Computed values

| Crystal | Space group | Case | Theory | Remark | Calculated bandgap energy [eV] | measured |
|---|---|---|---|---|---|---|
| HfCl4 | P2/c | -3% uniaxial strain parallel to [001] | GLLB-SC | - | 6.47 | - |
| In3Ga2AlAs6 | Cm | - | DFT-r2SCAN | - | 0.26 | - |
| Ge2N2O | Cmc21 | -1.2% uniaxial strain parallel to [001] | HSE06@PBE | - | 4.05 | - |
| rhombohedral CdSnO3 | - | - | HSE06@PBE | - | 2.67 | band gap 3.07 eV (ilmenite) |
| CsTlCl3 | Fm-3m | -3% (001) biaxial strain | rev-vdW-DF2 | - | 0.65 | unstrained CsTlCl3 (perovskite): optical gap 2.5 eV (approximate value) |
| Ni8CO | P4/mmm | +2% uniaxial strain parallel to [001] | DFT-PBEsol | - | 0.00 | - |
| KSrHfBiO6 | F-43m | +2.25% biaxial strain in the (001) plane, other dimensions held | HSE06@PBE | - | 2.84 | - |
| Mn2AuZn | P4/mmm | +0.75% uniaxial strain parallel to [110] | WC | not the ground state | 0.00 | - |
| CoZnO2 | Cm | (001) in-plane biaxial strain of -3%, no out-of-plane cell relaxation | DFT-PBEsol | - | 0.00 | - |
| AgPO2 | P4mm | - | DFT-r2SCAN | - | 0.00 | - |
| TaNb2VO10 | Pm | +2.4% uniaxial strain parallel to [010] | DFT-r2SCAN | - | 1.66 | - |
| AlN | F-43m | - | HSE06@PBE | - | 4.59 | band gap 5.4 eV (zincblende, indirect) |
| ordered Ti0.5Zr0.5O2 | I-4m2 | cell parameters taken from HfZrO4 | PBE0 | - | 4.26 | unstrained Ti0.5Zr0.5O2 (alloy, Pbcn): band gap 3.65 eV (diffuse reflectance at room temperature) |
| Ba2InNbO6 | P4/mmm | +2% (001) biaxial strain | revPBE | - | 0.36 | - |
| ZnO | P42/mnm | +1% (001) biaxial strain | HSE06@PBE | - | 2.42 | unstrained ZnO (wurtzite, P63mc): band gap 3.4 eV (300 K) |
| InSe | - | two-dimensional crystal | HSE06@PBE | - | 2.06 | - |
| Cs2S3 | Cmc21 | - | DFT-PBE | - | 1.35 | - |
| Ti7V | P-6m2 | - | DFT-PBE | - | 0.00 | - |
| YSc2InN4 | P1 | - | LAK | - | 1.39 | - |
| anatase (TiO2) | - | - | DFT-PBE | - | 2.15 | band gap 3.2 eV (anatase, bulk value) |
| Ca2SrSnF8 | P4mm | - | HSE06@PBE | - | 4.71 | - |
| Ba3SnTi2O9 | P4/mmm | at 4 GPa | DFT-HSE06 | - | 3.26 | - |
| HfSSe | P3m1 | at a pressure of 1 GPa | PBE0 | - | 2.01 | - |
| LaLuO3 | C2/m | - | HSE06@PBE | - | 5.73 | LaLuO3 (Pnma): optical gap 5.6 eV (at an unstated temperature, on a single crystal) |
| GeSi2N4 | Cc | - | PBE0@PBE | - | 5.46 | - |
| ZnB2CSi | Pmn21 | - | DFT-PBEsol | - | 0.00 | - |
| GeBiSbS4 | R3m | - | DFT-HSE06 | - | 0.36 | - |
| AlB7As8 | P-6m2 | - | HSE06@PBE | - | 0.91 | - |
| ordered In0.75Ga0.25Se0.75S0.25 | P3m1 | - | PBE+D3(BJ) | - | 0.41 | - |
| Cd2ZnSe3 | P3m1 | - | HSE06@PBE | - | 1.34 | Cd2ZnSe3 (alloy, P63mc): band gap 1.99 eV (295 K, photoluminescence) |
| ordered AlP0.6As0.4 | I-4m2 | - | PBE+D3 | - | 1.47 | - |
| BaCaTi2O6 | P4mm | +1.5% biaxial strain in the (001) plane | HSEsol | - | 3.15 | - |